{"compound": "magnesium zinc oxide (MgZnO2)", "space_group": "#156", "system": "8 GPa", "method": "PBE+D3(BJ)", "calculated energy band gap [eV]": 1.9, "experiment": "MgZnO2 (alloy, P63mc): band gap = 4.5 eV (film)"}